DFT results

Within PET-OMat-S (machine-learned potential), calcite-type FeBO3 in R-3c (remark: not the ground state) is found to have a volume of 9 Å³/atom. As measured, it has a volume of 8.95 Å³/atom (diffraction).

Within LDA, Sn2Pb3Si3 in P3m1 is found to have a density of states within about 0.2 eV of the Fermi energy of 0.133 states/eV per atom.

Within GGA-PBE, Mn3Ni3SbP2 in P-6 ((0001) in-plane biaxial strain of +1.2%) is found to have a density of states within about 0.2 eV of the Fermi energy of 0.747 states/eV per atom, a spin polarisation in the vicinity of the Fermi level of -44.80 %, a maximum atom-resolved spin moment of 2.429 Bohr magnetons, a strain energy per atom of 2.512 meV atom⁻¹ and a ⟨σ∥⟩ (tension positive) of 2.431 GPa.

Within r²SCAN, CaCu2O4 in I4_1/a ((001) in-plane biaxial strain of -4.5%) is found to have a volume of 10 Å³/atom.

Within GGA-PBEsol, MgAl2 in P-3m1 (remark: without LO-TO splitting) is found to have an ω_max(Γ) of 282 cm⁻¹.

Within RPBE, MgAlCH in P4/mmm (uniaxial strain ε = -0.75% along [110]) is found to have a calculated energy gap of 0.0 eV.

CuGeSb2Se5 in P3m1 was studied in r²SCAN, where its density of states within about 0.2 eV of the Fermi energy equals 0.442 states/eV per atom.

BaNiSnTe4 in I-4 was studied in PET-OMat-S (machine-learned potential), where its E_f equals -0.5 eV/atom.

Ga2AlN3 in P3m1 (uniaxial strain ε = -1% along [11-20]) was studied in HSE06@PBE, where its calculated direct band gap equals 3.666 eV. Experiment gives Ga2AlN3 (alloy, P63mc) a band gap of 4.09 eV (film, photoluminescence peak).

A 2D form of NbWS4 (biaxial in-plane strain ε = +2.4%) was studied in GFN1-xTB (tight binding), where its density of states within about 0.2 eV of the Fermi energy equals 0.898 states/eV per atom, its strain energy per atom equals 11.32 meV atom⁻¹ and its average in-plane stress (tensile positive) equals 2.163 N/m.

A 2D form of Al6Se5S (biaxial in-plane strain ε = +2%) was studied in GGA-PBEsol, where its strain energy per atom equals 6.240 meV atom⁻¹ and its average in-plane stress (tensile positive) equals 1.774 N/m.

cubic antiperovskite Ca3SbN (uniaxial strain ε = +1% along [110]) was studied in GGA-PBE (remark: without LO-TO splitting), where its ω_max(Γ) equals 322 cm⁻¹.

Within PBE0@PBE, Ag2AlBZrO6 in R3m (on the lattice of K2AlBZrO6) is found to have a calculated direct band gap of 3.182 eV.

Within r²SCAN+D3(BJ), WMo2ReS8 in Pmm2 (uniaxial strain ε = +1% along [100]) is found to have a volume of 18 Å³/atom.

SnGe5 in Imm2 ((100) in-plane biaxial strain of +1.6%) was studied in GGA-PBEsol, where its unit-cell parameter a equals 4.083 Å, its unit-cell parameter b equals 12.55 Å, its length of lattice vector c equals 5.927 Å, its ρ_calc equals 5.268 g/cc, its mean distance to the closest neighbouring atom equals 2.514 Å and its shortest center-to-vertex distance in the Ge coordination polyhedron equals 2.491 Å.

Within r²SCAN, GeSi2O6 in C2 (sheared by +4.5% between the [010] and [100] axes) (remark: doubtful: it includes the strain energy of another functional's geometry) is found to have a strain energy per atom of 2.455 meV atom⁻¹.